First-principles data

C14 WBe₂, spin-paired calculation; DFT-r2SCAN; incompressibility: 228 GPa
orthorhombic MoPtSi (molybdenum platinum silicide) in Pnma; DFT-r2SCAN; incompressibility: 248 GPa
cubic ScZrAl₄ intermetallic in F4̄3m; DFT-r2SCAN; incompressibility: 109 GPa
monoclinic AcNi₂Sn₂ intermetallic in P2₁/m, spin-paired calculation; DFT-r2SCAN; incompressibility: 94 GPa
LiPd2AlO6 in C2/m; r2SCAN+rVV10; incompressibility: 82 GPa
cubic Pa₃Co₃Sb₄ (protactinium cobalt antimonide) in I4̄3d; r2SCAN+rVV10; incompressibility: 144 GPa
NbVB4 in Immm; DFT-r2SCAN; incompressibility: 274 GPa
rhombohedral Co₇Ga₆Ge₂ (cobalt gallium germanide) in R3̄m; DFT-r2SCAN; incompressibility: 175 GPa
cubic NiZnAs (nickel zinc arsenide) in F4̄3m; DFT-r2SCAN; incompressibility: 116 GPa
goethite (FeO(OH)) in Pnma; DFT-r2SCAN; incompressibility: 118 GPa; vs experimental value: bulk modulus 111 GPa (compression to 24.5 GPa at room temperature)
AuScO2 in P63/mmc; DFT-r2SCAN; incompressibility: 150 GPa
rhombohedral LuBiO₄ (lutetium bismuth oxide) in R3̄m; DFT-PBE; incompressibility: 156 GPa